DFT results

Compound  Space group  Method  Remark  Result  experiment
Ti5AlSb3  P63/mcm  DFT-r2SCAN  -  average QTAIM atomic volume of Ti 12.2 Å^3; average QTAIM atomic volume of Al 17.6 Å^3; average QTAIM atomic volume of Sb 27.5 Å^3  -
orthorhombic Ba2CuAs3  Fmmm  r²SCAN+rVV10  -  mean imaginary part of the interband dielectric function from 800 to 2500 nm 15  -
Y6Fe2Sb  Immm  DFT-r2SCAN  -  Y 4d projected DOS at the Fermi level (states/eV per Y atom) 0.61; Fe 3d projected DOS at the Fermi level (states/eV per Fe atom) 0.50; Sb 5s projected DOS at the Fermi level (states/eV per Sb atom) 0.019; Sb 5p projected DOS at the Fermi level (states/eV per Sb atom) 0.10  -
rhombohedral Sr2LaMg9  R-3m  DFT-r2SCAN  -  D(E_F) 0.67 per eV per atom  -
tetragonal TiVAl6  P4/mmm  DFT-r2SCAN  -  electric field gradient V_zz at Ti -0.15 ×10²¹ V/m²; η_Q(Ti) 0.00; absolute value of eQV_zz/h at the titanium nucleus 0.899 MHz; position of the highest-frequency peak in the titanium NQR spectrum 0.193 MHz; electric field gradient V_zz at V 2.47 ×10²¹ V/m²; η_Q(V) 0.00  -
hexagonal SrAuAs  P6_3/mmc  DFT-r2SCAN  -  Sr 4d projected DOS at the Fermi level (states/eV per Sr atom) 0.012; Au 5d projected DOS at the Fermi level (states/eV per Au atom) 0.016; As 4s projected DOS at the Fermi level (states/eV per As atom) 0.004; As 4p projected DOS at the Fermi level (states/eV per As atom) 0.049  -
tetragonal Sr2CuO2IBr  I4mm  r²SCAN+rVV10 shifted to the HSE06 gap  -  calculated absorption onset relative to the band gap 0.07 eV; absorption threshold for vertical transitions at α = 10 μm⁻¹ 2.72 eV; optical absorption coefficient for vertical transitions at a wavelength of 589 nm 0.00 per μm; ideal solar conversion efficiency of a 0.5 micron thick PV cell without phonon-assisted absorption 11.1 %  -
rhombohedral Li2PbMnBr6  R3  r²SCAN+U+rVV10 shifted to the HSE06 gap  -  RI at 589 nm (polarization ⊥ c) 2.11; refractive index at 589 nm for light polarized along c 2.09  -
hexagonal Ti2TaAlC2  P6_3/mmc  DFT-r2SCAN  -  ε′(633 nm) 1.6; Im(ε) at 633 nm 19  -
orthorhombic ScZrCu10  Pmmm  DFT-r2SCAN  -  average volume per atom 14 Å³ per atom  -
triclinic BaCdAs2O7  P-1  DFT-r2SCAN  -  Pugh ratio (K/G) 2.39; longitudinal speed of sound 4.39 km/s; shear wave velocity 2.27 km/s; mean sound velocity v_m 2.55 km/s; T_D 310 K; minimum lattice thermal conductivity 0.83 W/(m K)  -
orthorhombic YZn6Ga6  Immm  DFT-r2SCAN  -  shear elastic modulus 15.3 GPa; E-modulus 43.0 GPa; Poisson's ratio ν 0.41; calculated density 6.91 g/cm³; bulk modulus under hydrostatic loading 75.5 GPa; elastic anisotropy (universal index) 3.0  -
huntite-type YAB  -  GW (G0W0 from r²SCAN)  -  calculated E_gap 8.9 eV  optical gap 7.29 eV (vacuum-ultraviolet transmission cutoff)
orthorhombic EuFeO3  -  DFT-HSE06  -  calculated minimum direct band gap 2.39 eV  -
triclinic MoSe6ICl6  P-1  DFT-HSE06  -  calculated minimum direct band gap 0.91 eV  -
triclinic C8H14S4  P-1  r²SCAN+rVV10  -  hole effective mass at 10° from [1−10] 8.7 m₀; hole effective mass at 18° from [110] 13 m₀  -
monoclinic Zr2NiRh  P2_1/m  DFT-r2SCAN  -  average QTAIM atomic volume of Zr 14.3 Å^3; average QTAIM atomic volume of Ni 18.0 Å^3; average QTAIM atomic volume of Rh 22.9 Å^3  -
monoclinic Cs2CrH4F10  P2_1/c  r²SCAN+U  -  shear elastic modulus 6.8 GPa; E-modulus 18.0 GPa; Poisson's ratio ν 0.33; calculated density 3.42 g/cm³; bulk modulus under hydrostatic loading 16.8 GPa; elastic anisotropy (universal index) 2.0  -
tetragonal Hf3ZnAl2  P4/mmm  DFT-r2SCAN  -  ε′(633 nm) -0.49; Im(ε) at 633 nm 16  -
orthorhombic La4Pt3Ag  Pmm2  DFT-r2SCAN  -  average QTAIM atomic volume of La 22.8 Å^3; average QTAIM atomic volume of Pt 30.0 Å^3; average QTAIM atomic volume of Ag 27.6 Å^3  -
hexagonal La5Pb3  P6_3/mcm  DFT-r2SCAN  -  average volume per atom 36 Å³ per atom  -
Ni2RhAl3  P4/mmm  DFT-r2SCAN  -  calculated E_gap 0.0 eV  -
monoclinic Ba3ScU2O9  Cm  r²SCAN+U shifted to the HSE06 gap  -  refractive index along the b axis at 589 nm 2.19; n (λ = 589 nm, E at 41° to c) 2.24; refractive index for 589 nm light polarised at an angle of 41° to the a-axis 2.30  -
triclinic La3RuPd  P-1  DFT-r2SCAN  metallic, and in good metals electrons carry most of the heat  Pugh ratio (K/G) 2.71; longitudinal speed of sound 2.97 km/s; shear wave velocity 1.48 km/s; mean sound velocity v_m 1.66 km/s; T_D 161 K; minimum lattice thermal conductivity 0.35 W/(m K)  -
tetragonal Cd2BiI  I-42d  r²SCAN+rVV10  -  distance between the nearest cadmium and bismuth atoms 2.80 Å; distance between the nearest cadmium and iodine atoms 3.08 Å  -
triclinic C10H14MgN4O8  P-1  r²SCAN + SOC  -  spin splitting ΔE_VB 0.00 meV; spin-splitting coefficient α_VB 0.00 eV Å; conduction-band spin splitting Δ_c 0.00 meV; conduction-band spin-splitting constant α 0.00 eV Å  -
monoclinic La2Cu2O5  C2/m  DFT-r2SCAN  -  hole mass along the b-axis 0.41 m₀; hole eff. mass (12° from a) 9.2 m₀  -
Sc8Ru2Au  Imm2  DFT-r2SCAN  -  average volume per atom 21 Å³ per atom  -
wadsleyite-type manganese orthogermanate  -  r²SCAN+U  -  ⟨q_Bader⟩(Mn) 1.54 e; ⟨q_Bader⟩(Ge) 2.43 e; ⟨q_Bader⟩(O) -1.38 e  -
Pd5Sn3  Cmmm  DFT-r2SCAN  -  imaginary part of the interband dielectric function at 3 eV 10; imaginary part of the interband dielectric function at 5 eV 8.7  -
Rh5PtGa6  Immm  DFT-r2SCAN  -  intraband plasma frequency 5.71 eV; rms Fermi velocity ⟨v_F²⟩^(1/2) 7.82 ×10⁵ m/s; electrical resistivity times electron MFP 12.4 ×10⁻¹⁶ Ω m²; minimum plasma frequency 4.60 eV; largest principal plasma frequency 7.37 eV; electrical resistivity times electron mean free path (ρ·λ) for transport along the best axis 7.31 ×10⁻¹⁶ Ω m²  -
triclinic Li2VP2O7  P-1  r²SCAN+U  -  distance between the nearest phosphorus and oxygen atoms 1.52 Å; distance between the nearest lithium and oxygen atoms 1.89 Å; distance between the nearest vanadium and oxygen atoms 2.11 Å  -